{"formula": "LuYMg6", "sg": "P4/mmm", "xc": "PET-OMAD-S (machine-learned potential)", "Voigt–Reuss–Hill shear modulus [GPa]": 16.97, "Young's modulus (Voigt–Reuss–Hill average) [GPa]": 44.73, "c11 [GPa]": 56.68, "c12 [GPa]": 29.25, "c13 [GPa]": 39.14, "c33 [GPa]": 41.55}
{"formula": "Kr", "sg": "P63/mmc", "xc": "GW (G0W0 from HSE06)", "computed VBM–CBM gap [eV]": 11.8, "experimental value": "Kr (solid, Fm-3m): band gap = 11.6 eV (single crystal)"}
{"formula": "MgV2S4", "sg": "Fd-3m", "case": "spins up-up-down-down", "xc": "DFT (LDA)", "highest spin magnetic moment among all atomic sites [μ_B]": 1.455, "relative energy (FM start = 0) [meV per V atom]": 4.324}
{"formula": "Cs2SiS3", "sg": "C2/m", "case": "+2% uniaxial strain along [100]", "xc": "hybrid DFT (HSE06)", "computed minimum vertical band gap [eV]": 4.089, "strain energy [meV/atom]": 0.854, "uniaxial normal stress (compression negative) [GPa]": 0.427}
{"formula": "Ti5Ir4Al", "sg": "P4/mmm", "xc": "DFT-PBEsol", "atomic volume [A^3/atom]": 15}
{"formula": "CsZn4P2As", "sg": "P4/mmm", "xc": "DFT-PBEsol", "remark": "doubtful: the gap is so narrow that the bands may be crossed or inverted", "computed VBM–CBM gap [eV]": 0.1}
{"formula": "Nb2WMo4", "sg": "Fmm2", "case": "at 2 GPa", "xc": "DFT (r2SCAN)", "computed VBM–CBM gap [eV]": 0.0}
{"formula": "UCo4Sn", "sg": "F-43m", "case": "+1% uniaxial strain along [111]", "xc": "WC", "DOS within ~0.2 eV of E_F [states/eV per atom]": 1.261}
{"formula": "LiTmNiSn", "sg": "F-43m", "xc": "DFT-PBEsol", "mass per unit volume [g/cc]": 8.669, "mean distance to the closest neighbouring atom [Å]": 2.801, "lattice constant a [Å]": 6.469, "avg. NN distance at the Tm site (8 neighbors) [Å]": 2.801}
{"formula": "Pb4SnS2Se3", "sg": "R-3m", "xc": "r2SCAN+rVV10", "atomic volume [A^3/atom]": 27}
{"formula": "zinc telluride", "sg": "I4/m", "xc": "DFT (r2SCAN)", "atomic volume [A^3/atom]": 34, "experimental value": "ZnTe (F-43m): volume = 28.22 Å³/atom (diffraction)"}
{"formula": "Sr4GeSeI2", "sg": "P2/m", "xc": "TASK", "median photon energy hν for optical transitions [eV]": 5.507}
{"formula": "B4P3As", "sg": "P3m1", "case": "+3.6% shear strain between [11-20] and [1-100]", "xc": "hybrid DFT (HSE06)", "computed minimum vertical band gap [eV]": 2.874}
{"formula": "ordered GeS0.5Se1.5", "case": "sheet", "xc": "HSE03", "computed VBM–CBM gap [eV]": 0.4}
{"formula": "Mg2MnSe3", "sg": "Imm2", "xc": "DFT-PBEsol", "remark": "doubtful", "reciprocal of the direction-averaged inverse hole effective mass [m₀]": 0.436}
{"formula": "MoCo2Al3", "sg": "P4/mmm", "xc": "DFT-PBEsol", "remark": "without LO-TO splitting", "highest-frequency Γ mode without LO–TO splitting [1/cm]": 393}
{"formula": "Pd4Zn3Ag2", "sg": "Immm", "case": "on the lattice of Pd4Cd3Ag2", "xc": "DFT (r2SCAN)", "DOS within ~0.2 eV of E_F [states/eV per atom]": 0.302}
{"formula": "CdPb4S5", "sg": "I4/mmm", "case": "-2% uniaxial strain along [100]", "xc": "DFT-PBEsol", "remark": "doubtful: the gap is so narrow that the bands may be inverted", "electron effective mass [m₀]": 0.24}
{"formula": "MnPtPdCu", "sg": "F-43m", "xc": "hybrid DFT (HSE06)", "remark": "not the ground state", "computed VBM–CBM gap [eV]": 0.0}
{"formula": "Mn3Cu2Mg3", "sg": "Immm", "xc": "DFT (r2SCAN)", "formation energy [eV atom⁻¹]": 0.0}
{"formula": "MgLa2SnO6", "sg": "R-3", "case": "on the lattice of MgLa2VO6", "xc": "WC", "computed VBM–CBM gap [eV]": 4.6}
{"formula": "Ir3Ni3Cd2", "sg": "Pmmm", "xc": "DFT (r2SCAN)", "mass per unit volume [g/cc]": 14.39, "mean distance to the closest neighbouring atom [Å]": 2.672, "lattice constant a [Å]": 3.720, "unit-cell parameter b [Å]": 3.856, "unit-cell edge length c [Å]": 7.865, "avg. NN distance at the Ir site (12 neighbors) [Å]": 2.718}
{"formula": "LaBiIn2O6", "sg": "Pmn21", "case": "+1% biaxial strain in the (010) plane, other dimensions held", "xc": "hybrid DFT (HSE06)", "computed VBM–CBM gap [eV]": 4.0}
{"formula": "Nb4Ga3", "sg": "P6/mmm", "xc": "DFT-PBEsol", "remark": "without LO-TO splitting", "highest-frequency Γ mode without LO–TO splitting [1/cm]": 302}